[r2SCAN] kesterite Cu2ZnGeS4 (space group I-4, tetragonal): calculated largest energy gap near the Fermi level = 1.016 eV, calculated HOMO-LUMO gap = 1.016 eV [expt.: band gap = 2.07 eV (300 K, optical transmission)]
[HSE06] Ag2Al2TeSe3 (space group C2, monoclinic): mean atomic volume = 26.2 Å³/atom
[r2SCAN] La2Ni4AuSb3 (space group P-4m2, tetragonal), neutral vacant La site (VLa), simulation box of 30 atoms: mean radial displacement of the defect's first coordination shell (positive outward) = -0.007 Å, largest host-atom relaxation distance = 0.160 Å
[r2SCAN] (1 0 1) Ti3Cu2Ga surface (space group P4/mmm, tetragonal), 10.8 Å thick film: electronic density of states near the Fermi level (within about 0.2 eV) = 1.248 states/eV per atom
[HSEsol] WSSe (space group Pm, monoclinic), neutral vacant S site (VS) (site 1 of 4), simulation box of 24 atoms: calculated largest energy gap near the Fermi level = 0.783 eV, calculated HOMO-LUMO gap = 0.783 eV [expt.: WSSe (P3m1): optical gap = 1.89 eV (film, 1 layer, 4 K, reflectance contrast and photoluminescence)]
[HSE06] Cu2HgGeSe2Te2 (space group Fmm2, orthorhombic), neutral vacant Ge site (VGe), simulation box of 32 atoms: electronic density of states near the Fermi level (within about 0.4 eV) = 0.354 states/eV per atom
[HSE06] Hg2Zn2SeTe3 (space group P3m1, trigonal), neutral vacant Hg site (VHg) (next to 1 Se and 3 Te), 32-atom cell, chemical potentials of the pure elements (remark: doubtful: it includes the strain energy of another functional's geometry): defect formation energy = 1.97 eV
[r2SCAN] perovskite CaMoO3, Sb replacing Ca (SbCa), Sb doping level: 25%: electronic density of states near the Fermi level (within about 0.4 eV) = 0.473 states/eV per atom
[r2SCAN+rVV10+SOC] Zr4ZnGa (space group I422, tetragonal), neutral Zn interstitial (Zn_i), simulation box of 24 atoms: electronic density of states near the Fermi level (within about 0.4 eV) = 0.833 states/eV per atom
[optB88-vdW] SnB2O3F2 (space group P31m, trigonal): CBM effective mass = 1.13 m₀
[r2SCAN] (1 0 0) BaPtGa3 surface (space group I4mm, tetragonal), 11.2 Å thick film: mean nearest-neighbor separation = 2.718 Å, separation of the film's two opposite outermost atomic planes = 9.343 Å, minimum atomic pair distance r_min = 2.511 Å
[PBEsol+U+D3(BJ)] GdPtP, (11-20) film, about 10 Å thick: electronic density of states near the Fermi level (within about 0.2 eV) = 0.363 states/eV per atom, spin polarization near the Fermi level = -0.29 %, max. atomic spin moment m_s = 7.118 μ_B
[PBEsol] Ta6Nb5 (space group C2/m, monoclinic): electronic density of states near the Fermi level (within about 0.4 eV) = 1.342 states/eV per atom
[r2SCAN] Ba3RuFe2O9 (space group P-3m1, trigonal), neutral vacant Fe site (VFe), 30-atom cell, chemical potentials of the pure elements (remark: doubtful): defect formation energy = 4.44 eV
[LDA] Nb2Fe (space group I4/mcm), (100) surface, 12.0 Å film: workfunction = 3.61 eV
[PBEsol+DMFT] Sr2CuS3 (space group Immm, orthorhombic): calculated bandgap energy = 0.00 eV
[r2SCAN] ScMnRh2 (space group P4/mmm, tetragonal), Zr replacing Sc (ZrSc), 1 out of 8: unit cell dimension a = 4.388 Å, length of lattice vector c = 3.172 Å, average nearest-neighbor distance at the 8-coordinate dopant site = 2.704 Å, relative change in mean atomic volume = 0.634 %
[HSE06] Ba3WO6 (space group C2/m, monoclinic), Rb replacing Ba (RbBa) (5-fold site), 1 out of 12: calculated largest energy gap near the Fermi level = 3.403 eV, calculated HOMO-LUMO gap = 0.281 eV, cell spin magnetic moment = 1 μ_B, max. atomic spin moment m_s = 0.337 μ_B
[PBEsol] Fe5PtPd4 (space group P4/mmm, tetragonal): formation energy per atom = -0.06 eV/atom
[PBEsol] Sc2SnS4 (space group P4/mmm, tetragonal): elastic stiffness coefficient c33 = 202.3 GPa, elastic stiffness coefficient c44 = 20.13 GPa, Poisson's ratio from the Hill-averaged bulk and shear moduli = 0.292
[r2SCAN] (11-20) NiAgCu2 surface (space group R3m, rhombohedral), 5.2 Å thick film: electronic density of states near the Fermi level (within about 0.2 eV) = 0.547 states/eV per atom, spin polarization near the Fermi level = -33.92 %, max. atomic spin moment m_s = 0.739 μ_B
[LDA] (1 1 0) PtNi4Cu4 surface (space group I4/mmm, tetragonal), 10.7 Å thick film (remark: doubtful: it includes the strain energy of another functional's geometry): surface formation energy = 2.76 J/m2
[LDA] AlN (space group F-43m, cubic), Au replacing Al (AuAl), 1 out of 16 (remark: doubtful: it includes the strain energy of another functional's geometry): substitutional energy = 7.99 eV
[SG4] NbNiSi (space group Pnma, orthorhombic): electronic density of states near the Fermi level (within about 0.4 eV) = 0.619 states/eV per atom